Computed values

crystal & space group & system & functional & result & experiment \\
\hline
Al4CuW & I4/mmm & - & r2SCAN & ρ_ab (phonon-limited, 300 K) 10.28 uOhm cm; phonon-induced electrical resistivity in the c direction at room temperature 9.638 uOhm cm; electron-phonon coupling constant λ 0.171; conduction-electron mean free path at room temperature 25.72 nm & - \\
AlSnZr6 & P-6m2 & in the MgZr6Sn lattice & r2SCAN & ρ_ab (phonon-limited, 300 K) 131.8 uOhm cm; phonon-induced electrical resistivity in the c direction at room temperature 43.37 uOhm cm; electron-phonon coupling constant λ 0.477; conduction-electron mean free path at room temperature 3.555 nm & - \\
AgAu5Zn & P4/mmm & - & r2SCAN & ρ_ab (phonon-limited, 300 K) 6.648 uOhm cm; phonon-induced electrical resistivity in the c direction at room temperature 8.418 uOhm cm; electron-phonon coupling constant λ 0.371; conduction-electron mean free path at room temperature 17.69 nm & - \\
CuGe2LaSi & I4mm & - & r2SCAN & ρ_ab (phonon-limited, 300 K) 14.23 uOhm cm; phonon-induced electrical resistivity in the c direction at room temperature 67.03 uOhm cm; electron-phonon coupling constant λ 0.536; conduction-electron mean free path at room temperature 7.940 nm & - \\
Zr2SbS & R3m & - & r2SCAN & ρ_ab (phonon-limited, 300 K) 38.48 uOhm cm; phonon-induced electrical resistivity in the c direction at room temperature 37.05 uOhm cm; electron-phonon coupling constant λ 0.699; conduction-electron mean free path at room temperature 3.760 nm & - \\
Ti2Al & P63/mmc & - & r2SCAN & ρ_ab (phonon-limited, 300 K) 68.85 uOhm cm; phonon-induced electrical resistivity in the c direction at room temperature 41.03 uOhm cm; electron-phonon coupling constant λ 0.471; conduction-electron mean free path at room temperature 2.513 nm & - \\
PtAg & P-3m1 & - & r2SCAN & ρ_ab (phonon-limited, 300 K) 6.404 uOhm cm; phonon-induced electrical resistivity in the c direction at room temperature 7.662 uOhm cm; electron-phonon coupling constant λ 0.294; conduction-electron mean free path at room temperature 15.76 nm & - \\
WC-type ruthenium monoboride & - & - & PBEsol & ρ_ab (phonon-limited, 300 K) 4.733 uOhm cm; phonon-induced electrical resistivity in the c direction at room temperature 17.35 uOhm cm; electron-phonon coupling constant λ 0.222; conduction-electron mean free path at room temperature 17.58 nm & - \\
SrMgZnSi2 & I-4m2 & on the lattice of SrAgZnSi2 & r2SCAN & ρ_ab (phonon-limited, 300 K) 37.47 uOhm cm; phonon-induced electrical resistivity in the c direction at room temperature 36.45 uOhm cm; electron-phonon coupling constant λ 0.228; conduction-electron mean free path at room temperature 11.82 nm & - \\
AlCu & I4_1/amd & - & PBEsol & ρ_ab (phonon-limited, 300 K) 6.239 uOhm cm; phonon-induced electrical resistivity in the c direction at room temperature 7.958 uOhm cm; electron-phonon coupling constant λ 0.354; conduction-electron mean free path at room temperature 12.28 nm & AlCu (C2/m): resistivity = 8.7 μΩ cm (295 K), resistivity = 11.4 μΩ cm \\
RhCu & P4mm & - & r2SCAN & ρ_ab (phonon-limited, 300 K) 15.59 uOhm cm; phonon-induced electrical resistivity in the c direction at room temperature 22.17 uOhm cm; electron-phonon coupling constant λ 0.357; conduction-electron mean free path at room temperature 5.269 nm & - \\
Ga2PtRu & P4/mmm & - & r2SCAN & ρ_ab (phonon-limited, 300 K) 13.98 uOhm cm; phonon-induced electrical resistivity in the c direction at room temperature 13.53 uOhm cm; electron-phonon coupling constant λ 0.366; conduction-electron mean free path at room temperature 13.88 nm & - \\
IrPt2Zn & P4/mmm & - & r2SCAN & ρ_ab (phonon-limited, 300 K) 12.50 uOhm cm; phonon-induced electrical resistivity in the c direction at room temperature 12.47 uOhm cm; electron-phonon coupling constant λ 0.453; conduction-electron mean free path at room temperature 6.777 nm & - \\
AgAu2Ga & P4/mmm & in the Pd2AgGa lattice & r2SCAN & ρ_ab (phonon-limited, 300 K) 5.235 uOhm cm; phonon-induced electrical resistivity in the c direction at room temperature 6.410 uOhm cm; electron-phonon coupling constant λ 0.360; conduction-electron mean free path at room temperature 16.50 nm & - \\
SrCd2Si2 & I4/mmm & - & r2SCAN & ρ_ab (phonon-limited, 300 K) 32.75 uOhm cm; phonon-induced electrical resistivity in the c direction at room temperature 44.65 uOhm cm; electron-phonon coupling constant λ 0.367; conduction-electron mean free path at room temperature 9.422 nm & - \\
Ba2CuSi & R3m & - & r2SCAN & ρ_ab (phonon-limited, 300 K) 44.91 uOhm cm; phonon-induced electrical resistivity in the c direction at room temperature 107.7 uOhm cm; electron-phonon coupling constant λ 0.391; conduction-electron mean free path at room temperature 7.491 nm & - \\
C2Nb3 & R3m & - & r2SCAN & ρ_ab (phonon-limited, 300 K) 27.94 uOhm cm; phonon-induced electrical resistivity in the c direction at room temperature 44.51 uOhm cm; electron-phonon coupling constant λ 0.607; conduction-electron mean free path at room temperature 4.341 nm & - \\
Ti4C2SSe & P-6m2 & - & r2SCAN & ρ_ab (phonon-limited, 300 K) 18.23 uOhm cm; phonon-induced electrical resistivity in the c direction at room temperature 25.88 uOhm cm; electron-phonon coupling constant λ 0.100; conduction-electron mean free path at room temperature 17.29 nm & - \\
ScPd6Sb & P4/mmm & - & r2SCAN & ρ_ab (phonon-limited, 300 K) 32.44 uOhm cm; phonon-induced electrical resistivity in the c direction at room temperature 41.45 uOhm cm; electron-phonon coupling constant λ 0.345; conduction-electron mean free path at room temperature 7.838 nm & - \\
ordered Hf0.5Zr0.5Ge & R-3m & - & r2SCAN & ρ_ab (phonon-limited, 300 K) 28.84 uOhm cm; phonon-induced electrical resistivity in the c direction at room temperature 27.44 uOhm cm; electron-phonon coupling constant λ 0.197; conduction-electron mean free path at room temperature 13.92 nm & - \\
Y2NiIn & P4/mmm & - & r2SCAN & ρ_ab (phonon-limited, 300 K) 27.82 uOhm cm; electron-phonon coupling constant λ 0.482; conduction-electron mean free path at room temperature 4.890 nm & - \\
Ti3W5 & P-4m2 & - & r2SCAN & ρ_ab (phonon-limited, 300 K) 89.30 uOhm cm; phonon-induced electrical resistivity in the c direction at room temperature 143.2 uOhm cm; electron-phonon coupling constant λ 1.041; conduction-electron mean free path at room temperature 1.605 nm & - \\
AuHf2Ni & P4mm & - & r2SCAN & ρ_ab (phonon-limited, 300 K) 20.36 uOhm cm; phonon-induced electrical resistivity in the c direction at room temperature 24.69 uOhm cm; electron-phonon coupling constant λ 0.319; conduction-electron mean free path at room temperature 6.475 nm & - \\
B2C2Lu & P4/mbm & - & r2SCAN & ρ_ab (phonon-limited, 300 K) 19.11 uOhm cm; phonon-induced electrical resistivity in the c direction at room temperature 20.17 uOhm cm; electron-phonon coupling constant λ 0.583; conduction-electron mean free path at room temperature 8.718 nm & - \\